Computed values

Calculations on Y$_2$AuZn [P4/mmm] with HSE06 hybrid DFT yield a bulk modulus B$_0$ of 73 GPa.
With r2SCAN meta-GGA, we obtain for sinoite (disilicon dinitride oxide) (under biaxial strain of -1.6% in the (100) plane) a computed energy band gap of 5.78 eV.
With r2SCAN meta-GGA, we obtain for scandium(III) nitride [P$\bar{6}$m2] an atomic volume of 11.7 Å^3/atom. In experiments on ScN (Fm-3m), the volume is 11.46 Å³/atom (diffraction).
Calculations on MgAgScTe$_3$ [Cm] with HSE06 hybrid DFT (remark: without LO-TO splitting) yield a highest Γ-point phonon frequency of 257 cm^-1.
Calculations on In$_3$Y$_2$SbTe$_6$ [Cm] with N12-SX yield a conduction-band effective mass of 0.33 m₀.
With DFT (PBEsol), we obtain for Nowotny–Juza LiMgAs a VRH shear modulus G of 37.27 GPa, a Young's modulus (Voigt–Reuss–Hill average) of 89.22 GPa, a C$_{11}$ of 96.70 GPa, a C$_{12}$ of 25.20 GPa and a C$_{44}$ of 38.33 GPa.
Calculations on Ta$_2$W$_4$Mo [R$\bar{3}$m] with r2SCAN meta-GGA yield a ρ$_{ph}$(300 K) in the ab plane of 4.685 μΩ·cm, a c-axis resistivity due to electron-phonon scattering at 300 K of 6.152 μΩ·cm, a λ$_{ep}$ of 0.188 and an electron mean free path (EMFP) at 300 K of 23.02 nm.
Calculations on BaAg$_2$Ga [R$\bar{3}$m] with AM05 yield an electronic density of states near the Fermi level (within about 0.2 eV) of 0.566 states/eV per atom and a Fermi-surface average of v$_F$ of 5.536 10⁵ m/s.